| formula | space group | system | measured | method | result |
|---|---|---|---|---|---|
| Ba2UMnS6 | Fm-3m | +0.5% uniaxial strain along [110] | - | DFT-r2SCAN | largest spin moment on one atom 4.164 μB; energy relative to the unstrained cell 0.130 meV/atom; uniaxial stress, positive in tension 0.358 GPa |
| FeLiI4 | No. 10 | ↑↓↑↓ spin stacking of (010) planes | - | HSE03 | largest spin moment on one atom 3.881 μB |
| CuF2 | Pa-3 | - | CuF2 (P21/c): ordered moment = 0.75 μB (for Cu, at 1.9 K, by neutron diffraction, on a powder) | DFT-HSE06 | largest spin moment on one atom 0.756 μB |
| CoB2O4 | C2/c | spins up-up-down-down | - | DFT-PBEsol | largest spin moment on one atom 2.516 μB; energy relative to the parallel start 187.9 meV per Co atom |
| MnCdTe2 | No. 8 | - | - | DFT-HSE06 | largest spin moment on one atom 4.472 μB |
| CaFeF5 | Immm | - | - | DFT-r2SCAN | largest spin moment on one atom 4.253 μB |
| Al2CuGeO6 | No. 164 | - | - | HSE06+D3(BJ) | largest spin moment on one atom 0.784 μB |
| YInMn2O7 | Imma | - | - | HSEsol | largest spin moment on one atom 3.024 μB |
| Fe2Hf | No. 227 | magnetic configuration: parallel | - | DFT-HSE06 | largest spin moment on one atom 2.729 μB |
| CuCl2 | - | sheet, -1.2% uniaxial strain in its plane, at right angles to a shortest lattice vector | - | DFT-PBEsol | largest spin moment on one atom 0.469 μB; energy relative to the unstrained cell 0.329 meV/atom; uniaxial stress, positive in tension -0.143 N/m |
| SnMnAgTlCl6 | No. 146 | same cell size and shape as TlAgMnSnBr6 | - | DFT-PBEsol | largest spin moment on one atom 4.413 μB; median energy of the optical transitions 5.910 eV |
| RuMnCl6 | No. 12 | - | - | DFT-HSE06 | largest spin moment on one atom 4.541 μB |
| Ru2SrBaO6 | No. 44 | uniaxial ε_[001] = +1.5%, ε_⊥ = 0 | - | DFT-HSE06 | largest spin moment on one atom 1.419 μB |
| CuS2O7 | No. 2 | - | - | DFT-PBEsol | largest spin moment on one atom 0.659 μB |
| Ga4Ti2Er | No. 139 | +1.5% biaxial (001) strain at constant perpendicular cell length | - | DFT-PBEsol | largest spin moment on one atom 2.531 μB |
| Sn2CrO6 | No. 136 | - | - | DFT-r2SCAN | largest spin moment on one atom 2.084 μB; median energy of the optical transitions 4.840 eV |